Computed values

zinc-blende GaP [F-43m], (110) surface, 9.7 Å film by r²SCAN -> calculated band gap 1.29 eV [lab value: bulk GaP (F-43m): band gap 2.26 eV (300 K)]
Ca4CTeI2(010) surface [#12], 8.3 Å thick by GGA-PBEsol -> ionization potential 2.85 eV
ZrTiSiGe [#11] by GGA-PBEsol -> energy of formation -0.84 eV per atom
ordered Mg0.5Zn0.5O(10-10) surface [#166], 4.4 Å thick by MACE-MPA-0 (machine-learned potential) -> surface energy 1.77 J/m²